Simulation summary

Q: What does DFT-r2SCAN give for a C6 Ge5 Si1(101̄0) slab (P31m, No. 157) (slab thickness = 14.3 Å)?
A: The E_vac − E_VBM is 4.61 eV.

Q: What does PET-MAD-S 1.6 (machine-learned potential) give for rock-salt YN (Fm-3m)?
A: The largest normal-mode wavenumber at the simulation cell's Brillouin-zone center is 434.7 cm-1.

Task: estimate the PET-OMAD-S (machine-learned potential) result for CdSnP₂ (cadmium tin phosphide) (R3m, No. 160).
Answer: volume per atom 25.3 A^3/atom

Task: estimate the WC result for a C1 Hf1 N2 Zr2(010) slab (Immm, No. 71) (slab thickness = 9.2 Å).
Answer: electron work function 2.40 eV

Q: What does PET-MAD-S 1.6 (machine-learned potential) give for F6 Li1 Mg2 Na1 (Amm2, No. 38) (remark: doubtful: the cell and its end members may not have kept one structure)?
A: The formation energy referenced to the Cmcm phases of NaMgF₃ and LiMgF₃ is 5.619 meV per atom.

Task: estimate the DFT (LDA) result for Zr2Br5Cl3 (P1).
Answer: volume per atom 28.2 A^3/atom

Q: What does DFT-PBE give for a neutral Cu-site vacancy (site 1 of 2) in Cu2 Mg1 Sn1 Te4 (I4̄, No. 82) (simulation box of 32 atoms)?
A: The mean outward NN displacement Δr around the defect is -0.078 Å and the largest atomic shift in the host crystal is 0.085 Å.

Q: What does PET-MAD-S 1.6 (machine-learned potential) give for Si (silicon) (Ia3̄, No. 206)?
A: The volume per atom is 18.4 A^3/atom.
In the lab, Si (Ia-3) shows a volume of 18.26 Å³/atom (diffraction).

Q: What does DFT-PBEsol give for the (010) surface of Nb2AsP (Imm2) (3.4 Å film)?
A: The conduction band minimum below the vacuum level is 4.86 eV.

Task: estimate the DFT-HSE06 result for 1T-vanadium ditelluride.
Answer: largest on-site spin moment 1.813 μB

Q: What does LAK give for a sheet of Cd2AsBr (R3m) (3 layers) (remark: doubtful)?
A: The electron work function is 4.50 eV.

Task: estimate the DFT-PBE result for a (110)-oriented surface of CaHF (calcium hydride fluoride) (F4̄3m, No. 216) (slab thickness = 7.7 Å).
Answer: film thickness (nucleus to nucleus) 5.920 Å and smallest interatomic separation 2.230 Å

Q: What does LAK give for Al1 Ga1 In2 N4 (Pm, No. 6) (remark: doubtful: it includes the strain energy of another functional's geometry)?
A: The formation energy referenced to the Pm phases of Ga₃AlN₄ and In₃AlN₄ is -1.341 meV per atom.

Q: What does LAK give for a Br1 H1 O1 Pb1(100) slab (Pnma, No. 62) (slab thickness = 10.9 Å)?
A: The conduction band minimum below the vacuum level is 3.45 eV.

Q: What does DFT (LDA) give for N5 Nb4 (I4/m, No. 87) (remark: doubtful: it includes the strain energy of another functional's geometry)?
A: The heat of formation is -1.46 eV per atom.

Q: What does PET-MAD-S 1.6 (machine-learned potential) give for Al4 F3 N3 (C2, No. 5) (remark: without LO-TO splitting)?
A: The highest optical phonon frequency at Γ is 852 cm-1.

Task: estimate the PW91 result for a (001) slab of LuN (lutetium nitride) (ca. 10 Å thick, outermost lutetium exchanged for titanium).
Answer: electron work function 3.44 eV

Task: estimate the DFT-PBE result for a neutral O-site vacancy (next to 1 Si and 1 Ti) in O6 Si2 Ti1 (C222, No. 21) (simulation box of 36 atoms).
Answer: mean outward NN displacement Δr around the defect -0.261 Å and largest atomic shift in the host crystal 0.345 Å

Q: What does DFT-PBE give for a half-Heusler YAuSn(110) slab (slab thickness = 4.7 Å) (remark: doubtful: it includes the strain energy of another functional's geometry)?
A: The surface energy γ is 1.10 J m⁻².

Task: estimate the DFT-r2SCAN result for an In1 Pb4 Te5(110) slab (I4/mmm, No. 139) (slab thickness = 6.4 Å).
Answer: electron work function 4.31 eV

Q: What does DFT-PBEsol give for a rock salt rubidium chloride(001) slab (slab thickness = 16.4 Å)?
A: The avg. NN distance rNN is 3.252 Å, the film thickness (nucleus to nucleus) is 13.07 Å and the smallest interatomic separation is 3.238 Å.

Q: What does DFT-PBE give for S on the Se site in a sheet of GeSe (germanium selenide) (1 of 18 replaced)?
A: The conduction band minimum below the vacuum level is 3.37 eV.

Q: What does DFT-PBEsol give for a neutral Ge vacancy (site 1 of 8) in SiGe (Pm) (32-atom cell, Si-rich) (remark: doubtful: it includes the strain energy of another functional's geometry)?
A: The ΔEf is 2.78 eV.

Task: estimate the DFT (LDA) result for a FeB-type titanium monosilicide(010) slab (slab thickness = 7.3 Å) (remark: doubtful: it includes the strain energy of another functional's geometry).
Answer: surface energy γ 2.34 J m⁻²